Calculated properties

ZrMo2O8 in Pmn21, +1.6% biaxial strain in the (001) plane by MACE-MPA-0 (machine-learned potential) -> cell volume per atom 20.5 Å3/atom [measured: unstrained ZrMo2O8 (Pmn21): volume 17.87 Å³/atom (diffraction)]
O$_{8}$P$_{2}$SrTi in #12 by DFT-PBEsol -> cell volume per atom 12.9 Å3/atom [measured: O8P2SrTi (C2/c): volume 12.90 Å³/atom (293 K, diffraction)]
Ga$_{3}$P$_{2}$Sb in #119, at 3 GPa by DFT-PBEsol -> cell volume per atom 21.8 Å3/atom
low-pressure magnesium boronitride, at 8 GPa by hybrid DFT (HSE06) -> cell volume per atom 11.6 Å3/atom [measured: Mg3BN3 (P63/mmc) at ambient pressure: volume 12.46 Å³/atom (diffraction)]
Cs$_{3}$AuO (caesium auride oxide) in #221 by DFT (LDA) -> cell volume per atom 34.9 Å3/atom [measured: Cs3AuO (P63/mmc): volume 37.49 Å³/atom (diffraction)]
Sc4Ga3N7 in R3m by DFT-PBEsol -> cell volume per atom 10.4 Å3/atom
wolframite-type scandium orthoniobate by HISS -> cell volume per atom 11.5 Å3/atom
Ag$_{2}$BInS$_{4}$ in #82 by hybrid DFT (HSE06) -> cell volume per atom 20.3 Å3/atom
GaI$_{2}$InSe$_{2}$ in #1 by DFT (LDA) -> cell volume per atom 31.1 Å3/atom
Al$_{5}$AsN$_{2}$P$_{2}$ in #160, -1% uniaxial strain along [1-100] by DFT (r2SCAN) -> cell volume per atom 16.5 Å3/atom
Hf$_{8}$Pd in #139 by MACE-MPA-0 (machine-learned potential) -> cell volume per atom 21.4 Å3/atom
AlGaInP$_{3}$ in #9 by GFN1-xTB (tight binding) -> cell volume per atom 23.1 Å3/atom
Ca$_{2}$CoLa$_{4}$Ni$_{3}$ in #8, +2% biaxial strain in the (001) plane by DFT (r2SCAN) -> cell volume per atom 27.0 Å3/atom
HfAu4Zn in P-1 by optPBE-vdW -> cell volume per atom 18.2 Å3/atom
AuLu$_{2}$O$_{2}$ in #139 by optB88-vdW -> cell volume per atom 16.8 Å3/atom
CoCu$_{4}$Ni in #123 by DFT-PBEsol -> cell volume per atom 11.0 Å3/atom